Simulation summary

rigid-ion Morse (force field) gives monoclinic magnesium metasilicate (MgSiO₃) (space group Cm, #8) a volume of 10.1 Å^3/atom. When MgSiO3 (Pbca) is measured, the volume is 10.39 Å³/atom (diffraction). LDA gives cubic lithium hydride (LiH) (space group Fm3̄m, #225) (uniaxial [111] strain of -1%) a volume of 7.4 Å^3/atom. Experimentally, unstrained LiH (Fm-3m) has a volume of 8.16 Å³/atom (diffraction). RPBE predicts that monoclinic ordered CrW₀.₅Mo₀.₅N₂ (space group Cm, #8) ((100) plane strained biaxially by -1.2%) has a calculated E_g of 0.00 eV. WC gives cubic NiCu (space group Pm3̄m, #221) a net spin moment of 0.01 Bohr magnetons per atom. PBE predicts that an atomically thin sheet of tin(IV) sulfide (SnS₂) has a mean 2D Young's modulus of 65.41 N/m. PBE+D3(BJ) predicts that TaWSe2Te2 (space group P-6m2) (+1.5% biaxial strain in the (0001) plane) has a density of states within about 0.2 eV of the Fermi energy of 0.794 states/eV per atom, an E(ε) − E(0) of 2.169 meV per atom and an average in-plane stress (tensile positive) of 1.127 GPa. PBE gives SnSi2O6 (space group C2) (on the lattice of GeSi2O6) an avg. NN distance r_NN of 1.672 Å and a mean Sn-site bond distance (CN = 4) of 1.941 Å. rVV10 predicts that trigonal ScGe₂SbTe₅ (space group P3m1, #156) has a Hill-averaged shear modulus G_H of 21.69 GPa, an aggregate Young's modulus Y (VRH) of 55.41 GPa, a c11 of 77.30 GPa, a c12 of 22.44 GPa and a c13 of 27.13 GPa. r2SCAN+D3(BJ) gives monoclinic ordered W₀.₂₅Mo₀.₇₅S₀.₅Se₁.₅ (space group Cm, #8) ((100) plane strained biaxially by -4.5%) a volume of 18.5 Å^3/atom. PBEsol predicts that AgAuSn6Bi2 (space group C2) has a mean Ag-site bond distance (CN = 8) of 2.920 Å. PBE gives an atomically thin sheet of ordered Mo₀.₅W₀.₅S₂ (in-plane ε_xx = ε_yy = +6%) a CBM depth below vacuum of 5.05 eV. rev-vdW-DF2 gives trigonal PtWSe₄ (space group P3m1, #156) a ΔE_f of -0.26 eV atom⁻¹.